Simulation summary

1. indium(I) bromide [Pm-3m]: optB88-vdW (remark: without LO-TO splitting) highest phonon wavenumber at q = 0 (without LO–TO splitting) 31 cm-1
2. In2PAs [P-4m2], [001], [100] shear strain component = +4.5%: r2SCAN meta-GGA (remark: without LO-TO splitting) highest phonon wavenumber at q = 0 (without LO–TO splitting) 303 cm-1
3. FePI [Pmn2_1]: PBEsol+U (remark: without LO-TO splitting) highest phonon wavenumber at q = 0 (without LO–TO splitting) 374 cm-1
4. cubic strontium titanate [Pm-3m]: AM05 (remark: without LO-TO splitting) highest phonon wavenumber at q = 0 (without LO–TO splitting) 529 cm-1; vs experimental value: highest zone-centre phonon = 546.1 cm⁻¹ (cubic perovskite, single crystal, 300 K, FTIR reflectivity)
5. Ag2PbAsI [P3m1], +1.5% (0001) biaxial strain, out-of-plane dimension fixed: MACE-MPA-0 (machine-learned potential) (remark: without LO-TO splitting) highest phonon wavenumber at q = 0 (without LO–TO splitting) 169 cm-1
6. ZnHgTe2 [R3m], under biaxial strain of -2% in the (0001) plane: GGA-PBE (remark: without LO-TO splitting) highest phonon wavenumber at q = 0 (without LO–TO splitting) 166 cm-1
7. SnSi5C6 [R3]: GFN1-xTB (tight binding) (remark: without LO-TO splitting) highest phonon wavenumber at q = 0 (without LO–TO splitting) 785 cm-1
8. KCuTiN2 [P-4m2], under biaxial strain of -0.5% in the (001) plane: GGA-PBEsol (remark: without LO-TO splitting) highest phonon wavenumber at q = 0 (without LO–TO splitting) 548 cm-1
9. Mg3ZnO4 [Pm-3m], +1% biaxial strain in the (001) plane: PET-OMat-S (machine-learned potential) (remark: without LO-TO splitting) highest phonon wavenumber at q = 0 (without LO–TO splitting) 513 cm-1
10. MgHg4O5 [R3m]: MACE-MPA-0 (machine-learned potential) (remark: without LO-TO splitting) highest phonon wavenumber at q = 0 (without LO–TO splitting) 543 cm-1
11. NaInF4 [R-3m]: GGA-PBE (remark: doubtful; without LO-TO splitting) highest phonon wavenumber at q = 0 (without LO–TO splitting) 454 cm-1
12. CdMg3Se2Te2 [Pm]: PET-OMAD-S (machine-learned potential) (remark: without LO-TO splitting) highest phonon wavenumber at q = 0 (without LO–TO splitting) 293 cm-1